DFT results

crystal	symmetry	system	functional	remark	result	measured
SrCa2Ga3	P4/mmm	-	r2SCAN	doubtful	D(E) averaged from about 0.2 eV below to about 0.2 eV above EF 0.524 states/eV per atom	-
Al5P4Sb	R3m	(0001) plane strained biaxially by -0.5%	r2SCAN	-	wavenumber of the lowest-lying optical phonon at the Brillouin zone centre (negative if imaginary) 53.02 cm-1; average lattice thermal conductivity at 300 K 36.46 W m-1 K-1; basal-plane (⊥ c) lattice thermal conductivity at T = 300 K 48.40 W m-1 K-1; isotopically pure lattice thermal conductivity κ_pure at 300 K, averaged over x, y and z 36.75 W m-1 K-1	-
L10 NiFe	P4/mmm	+3.6% shear strain between [001] and [100]	TPSS	-	calculated band gap Eg 0.00 eV	-
antiperovskite Sc3AlC	Pm-3m	-	PBEsol	-	V/N 17.9 Å³ per atom	-
Ta2TiW5	Pmm2	-	PBEsol	-	heat of formation 0.07 eV atom⁻¹	-
NaAsTi2O6	C2/m	-	MACE-MPA-0 (machine-learned potential)	-	V/N 14.2 Å³ per atom	-
ZrPd	P4/nmm	-	HSE06	-	wavenumber of the lowest-lying optical phonon at the Brillouin zone centre (negative if imaginary) 109.1 cm-1	-
Cd3Zn3Se5Te	P3m1	-	PBEsol	-	V/N 26.1 Å³ per atom	-
Ag3Al	Cmmm	-	HSE06	-	V/N 17.0 Å³ per atom	-
InSnTe3	P-31m	-	HSE06+D3(BJ)	-	isotropic shear modulus μ (Hill approximation) 14.27 GPa; Young's modulus E in the Hill approximation 37.61 GPa; elastic tensor component C11 78.74 GPa; elastic tensor component C12 29.04 GPa; elastic tensor component C13 17.16 GPa; elastic tensor component C33 43.34 GPa	-
Ba3ZnN2O	P4/mmm	-	revM06	-	calculated band gap Eg 2.72 eV	-
Mo2Cr3Fe	R-3m	at 4 GPa	PET-OMat-S (machine-learned potential)	without LO-TO splitting	top zone-centre optical mode 390 cm-1	-
CaAg2Ge2	I4/mmm	uniaxial [110] strain of +2%, laterally clamped	PBEsol	-	D(E) averaged from about 0.2 eV below to about 0.2 eV above EF 0.295 states/eV per atom; E(ε) − E(0) 2.297 meV atom⁻¹; uniaxial normal stress (compression negative) 1.799 GPa	-
ScInPbCl6	P312	-	r2SCAN	-	V/N 31.9 Å³ per atom	-
MgHgS2	I-42d	-	MACE-MPA-0 (machine-learned potential)	-	elastic tensor component C44 27.45 GPa; VRH Poisson's ratio 0.345; longitudinal sound velocity vl (polycrystalline) 3.968 km s⁻¹; polycrystalline transverse sound velocity 1.931 km s⁻¹; Debye temperature ΘD from the average sound velocity 220.7 K	-
KLaTi2O6	P4/mmm	-	PBEsol	-	elastic tensor component C33 353.1 GPa; elastic tensor component C44 99.32 GPa; VRH Poisson's ratio 0.264; longitudinal sound velocity vl (polycrystalline) 8.004 km s⁻¹; polycrystalline transverse sound velocity 4.535 km s⁻¹; Debye temperature ΘD from the average sound velocity 659.9 K	-
Li2SnGeSeS3	Cm	-	SevenNet-l3i5 (machine-learned potential)	-	V/N 23.3 Å³ per atom	-
Zr2SnPtSe8	P3m1	-	TM	-	calculated direct band gap 0.936 eV	-
Pb3ZnSeTe3	Pm	-	HSE03	-	calculated direct band gap 1.361 eV; harmonic average of the effective mass of holes over crystal directions 0.567 m_0	-
Se	P3_121	-	OFR2	-	calculated direct band gap 0.818 eV	smallest direct gap = 1.95 eV (at an unstated temperature)
Ni4Sn5Ge3	P-43m	+1.6% uniaxial strain along [001]	PBEsol	without LO-TO splitting	top zone-centre optical mode 218 cm-1	-
La2LuScO6	P-6m2	-	PBEsol	-	wavenumber of the lowest-lying optical phonon at the Brillouin zone centre (negative if imaginary) 85.89 cm-1; average high-frequency dielectric constant 3.895; long-wavelength index of refraction (isotropic average) 1.974; extraordinary minus ordinary refractive index 0.283	-
Mg3RhGa2	Immm	uniaxial strain ε = -2% along [100]	r2SCAN	-	V/N 17.8 Å³ per atom	-
ScNbCo4	F-43m	+2% (110) biaxial strain, out-of-plane dimension fixed	PBEsol	without LO-TO splitting	top zone-centre optical mode 323 cm-1	-
Zn2SbBr	P-4m2	-	PBEsol	doubtful	static k value 15.7	-
Ru2CuAl	I4/mmm	in the Pt2CuAl lattice	GAM	-	D(E) averaged from about 0.2 eV below to about 0.2 eV above EF 1.614 states/eV per atom; average band velocity magnitude at EF 2.836 10⁵ m/s	-
Ti2Fe	Cmcm	-	HSE12s	-	D(E) averaged from about 0.2 eV below to about 0.2 eV above EF 0.507 states/eV per atom	-
Zr3InB	Pm-3m	-	PBEsol	-	heat of formation -0.45 eV atom⁻¹	-
PdSi2	I4/mcm	on the lattice of CoSi2	HSEsol	-	calculated band gap Eg 0.00 eV	-
Au3BiS4	I-42m	-	WC	-	D(E) averaged from about 0.2 eV below to about 0.2 eV above EF 0.636 states/eV per atom	-
Mg2GeSn	I4/mmm	-	LDA	-	V/N 20.6 Å³ per atom	-
chalcopyrite AgInTe2	-	(100) plane strained biaxially by -0.8%	HSE06	-	calculated band gap Eg 0.99 eV	unstrained AgInTe2 (I-42d): band gap = 1.03 eV